First-principles data

In the lab, ThO2 (Fm-3m) at ambient pressure shows a thermal conductivity of 13 W/(m K) (300 K). PET-MAD-S 1.6 (machine-learned potential) predicts that ThO2 (Fm-3m) (at 9 GPa) has a lattice thermal conductivity at 300 K, averaged over x, y and z of 18.94 W/m-K and an average κL at 300 K (isotopically pure) of 18.95 W/m-K.
r2SCAN predicts that Y10CuAu (I4/mmm) has a calculated band gap of 0.0 eV.
PBEsol gives Cs₂AuI (cesium gold iodide) (Cmcm, orthorhombic) a mean atomic volume of 47 Å3/atom.
PBEsol gives Lu₂AuO₂ (lutetium gold oxide) (I4/mmm, tetragonal) a compression modulus of 102 GPa.
r2SCAN predicts that In4Ga3AlAs8 (P-4m2) has a mean atomic volume of 26 Å3/atom.
r2SCAN gives B27-TiB a mean density of states in a window of roughly ±0.2 eV centred on EF of 0.458 states/eV per atom.
MS-B86bl gives the Ti-Cu compound TiCu₇ (Fm-3m, cubic) (same cell size and shape as TiIr₇) a mean density of states in a window of roughly ±0.2 eV centred on EF of 0.779 states/eV per atom and a near-EF spin polarization of 47.95 %.
rVV10 gives HfTiSn₂S₄Se₄ (P1, triclinic) (remark: doubtful: it relaxed to a cell whose proportions differ from the given one's by over 8%) a calculated band gap of 0.0 eV.
PBEsol gives the Co-Ga-Sn compound Co₄GaSn₃ (Pmmm, orthorhombic) a compression modulus of 149 GPa.
BEEF-vdW gives Zn3Si (Cmmm) a mean density of states in a window of roughly ±0.2 eV centred on EF of 0.288 states/eV per atom, a mean Fermi velocity ⟨vF⟩ of 12.79 10⁵ m/s, an arithmetic mean of the Voigt and Reuss shear moduli of 12.61 GPa, a Hill Young's modulus EH of 35.60 GPa, a νH of 0.411 and an isotropic aggregate VP of 3.739 km s⁻¹.
SOGGA11 predicts that Hg₂SeTe (Pmmn, orthorhombic) has a mean atomic volume of 25 Å3/atom.
r2SCAN gives RbCdP (P4/nmm) a directionally averaged hole effective mass (harmonic mean) of 0.527 m₀.
PBEsol predicts that the Zn-Al compound Zn₂Al (Cmmm, orthorhombic) has a mean atomic volume of 15 Å3/atom.
HISS predicts that BaSrNb₂O₆ (barium strontium niobium oxide) (Fm-3m, cubic) has a lowest optical-branch frequency at the BZ center (negative for an imaginary mode) of 96.39 cm-1.
In the lab, Ga2O3 (C2/m) shows a volume of 10.44 Å³/atom (273 K, diffraction). TM gives Ga2O3 (R3m) (remark: doubtful: the cell isn't fully relaxed) a mean atomic volume of 10 Å3/atom.
PBEsol gives ZnPb₂HgS₄ (zinc lead mercury sulfide) (P-42m, tetragonal) a CBM effective mass of 0.29 m₀.
r2SCAN predicts that PdAgO2 (Pmmm) (+1% biaxial strain in the (001) plane) has a mean density of states in a window of roughly ±0.2 eV centred on EF of 0.384 states/eV per atom, a mean Fermi velocity ⟨vF⟩ of 3.462 10⁵ m/s, an E(ε) − E(0) of 1.293 meV/atom and an average of the two in-plane principal stresses (tension taken as positive) of 1.555 GPa.
r2SCAN gives LiScSn₂O₆ (lithium scandium tin oxide) (R3, rhombohedral) (same cell size and shape as LiAlSn₂O₆) a static k value of 11.
r2SCAN gives the Ba-Sr-Ca-Zn compound Ba₆SrCa₂Zn₃ (Cmm2, orthorhombic) (+3% (001) biaxial strain) a calculated band gap of 0.0 eV.
r2SCAN0 gives Pb₄STe₃ (C2/m, monoclinic) (under uniaxial strain of -1.5% in the [010] direction) a calculated Eg^dir of 1.899 eV.
rVV10 gives CAsO3 (R-3m) a lowest optical-branch frequency at the BZ center (negative for an imaginary mode) of -240.2 cm-1.
HISS predicts that the Mg-Ti-Cu-Pt compound MgTiCuPt (F-43m, cubic) has a mean density of states in a window of roughly ±0.2 eV centred on EF of 0.549 states/eV per atom and a mean Fermi velocity ⟨vF⟩ of 4.610 10⁵ m/s.
PBEsol predicts that CPb3 (P3m1) has a mean density of states in a window of roughly ±0.4 eV centred on EF of 0.398 states/eV per atom.
PBEsol gives Na3AuI2 (I4/mmm) a formation energy from the elements of -0.9 eV atom⁻¹.